{"formula": "wurtzite ZnS", "sg": "P63mc", "xc": "PET-MAD-S 1.6 (machine-learned potential)", "remark": "without LO-TO splitting", "ω_max(Γ) [1/cm]": 334, "observed": "ZnS (F-43m): highest zone-centre phonon 277 cm⁻¹ (Raman scattering at room temperature)"}
{"formula": "BiNbLi2O6", "sg": "R-3", "case": "(11-20)-plane biaxial strain: -3%, cell clamped out of plane", "xc": "PBEsol", "remark": "without LO-TO splitting", "ω_max(Γ) [1/cm]": 799}
{"formula": "hcp copper", "case": "+2.4% (11-20) biaxial strain", "xc": "r2SCAN", "remark": "without LO-TO splitting", "ω_max(Γ) [1/cm]": 232}
{"formula": "Mg2Pb", "sg": "Fm-3m", "case": "+3% uniaxial strain along [001]", "xc": "PET-OMat-S (machine-learned potential)", "remark": "without LO-TO splitting", "ω_max(Γ) [1/cm]": 194}
{"formula": "lanthanum yttriate", "sg": "P3m1", "xc": "PBE", "remark": "without LO-TO splitting", "ω_max(Γ) [1/cm]": 479}
{"formula": "Ba3SiSe", "sg": "P3m1", "xc": "PBE", "remark": "without LO-TO splitting", "ω_max(Γ) [1/cm]": 215}
{"formula": "InB4As5", "sg": "R3m", "xc": "GFN1-xTB (tight binding)", "remark": "without LO-TO splitting", "ω_max(Γ) [1/cm]": 726}
{"formula": "Al2GaGdO6", "sg": "R3", "xc": "MACE-MPA-0+D3(BJ) (machine-learned potential)", "remark": "without LO-TO splitting", "ω_max(Γ) [1/cm]": 728}
{"formula": "stannous oxide", "case": "two-dimensional structure, biaxial in-plane strain ε = +1%", "xc": "LDA", "remark": "without LO-TO splitting", "ω_max(Γ) [1/cm]": 592}
{"formula": "Al2NP", "sg": "R3m", "xc": "LDA", "remark": "without LO-TO splitting", "ω_max(Γ) [1/cm]": 657}
{"formula": "PtHfS4", "sg": "P2/m", "case": "-1% [100] uniaxial strain", "xc": "PBE+D3(BJ)", "remark": "without LO-TO splitting", "ω_max(Γ) [1/cm]": 348}
{"formula": "CuZn2GaS4", "sg": "I-42m", "case": "+2% uniaxial strain along [001]", "xc": "PBEsol", "remark": "without LO-TO splitting", "ω_max(Γ) [1/cm]": 351}
{"formula": "SnGeSSe", "sg": "R3m", "xc": "PBEsol", "remark": "doubtful: it relaxed to a cell whose proportions differ from the given one's by over 8%; without LO-TO splitting", "ω_max(Γ) [1/cm]": 204}
{"formula": "LiSbTe2", "sg": "P-3m1", "case": "-3% uniaxial strain along [0001]", "xc": "MACE-MPA-0 (machine-learned potential)", "remark": "without LO-TO splitting", "ω_max(Γ) [1/cm]": 224}
{"formula": "HgCd2BeS4", "sg": "Pmm2", "xc": "PBEsol", "remark": "without LO-TO splitting", "ω_max(Γ) [1/cm]": 522}
{"formula": "Al3PAs2", "sg": "Imm2", "xc": "SevenNet-0 (machine-learned potential)", "remark": "without LO-TO splitting", "ω_max(Γ) [1/cm]": 386}
{"formula": "A7 elemental antimony", "case": "-1.5% (0001) biaxial strain", "xc": "PET-OMAD-S (machine-learned potential)", "remark": "without LO-TO splitting", "ω_max(Γ) [1/cm]": 138, "observed": "unstrained Sb (R-3m): highest zone-centre phonon 150.8 cm⁻¹ (single crystal, 290 K, femtosecond pump-probe reflectivity)"}
{"formula": "Cd2Cl3Br", "sg": "P3m1", "xc": "PET-MAD-S 1.6+D3(BJ) (machine-learned potential)", "remark": "without LO-TO splitting", "ω_max(Γ) [1/cm]": 234}
{"formula": "chalcopyrite MgSiP2", "sg": "I-42d", "xc": "PBE", "remark": "without LO-TO splitting", "ω_max(Γ) [1/cm]": 465}
{"formula": "WSiC2", "sg": "P3m1", "xc": "PBEsol", "remark": "without LO-TO splitting", "ω_max(Γ) [1/cm]": 828}
{"formula": "Al4Sr", "sg": "I4/mmm", "case": "+1.6% (100) biaxial strain", "xc": "LDA", "remark": "without LO-TO splitting", "ω_max(Γ) [1/cm]": 369}
{"formula": "GaInYSb3", "sg": "C2/m", "xc": "PET-OMat-S (machine-learned potential)", "remark": "without LO-TO splitting", "ω_max(Γ) [1/cm]": 171}
{"formula": "CdZn3S3Se", "sg": "Cm", "xc": "Stillinger-Weber (force field)", "remark": "without LO-TO splitting", "ω_max(Γ) [1/cm]": 449}
{"formula": "γ-cuprous bromide", "sg": "F-43m", "case": "-1% (111) biaxial strain", "xc": "PBE", "remark": "without LO-TO splitting", "ω_max(Γ) [1/cm]": 128, "observed": "unstrained CuBr (F-43m): highest zone-centre phonon 135 cm⁻¹ (77 K, inelastic neutron scattering)"}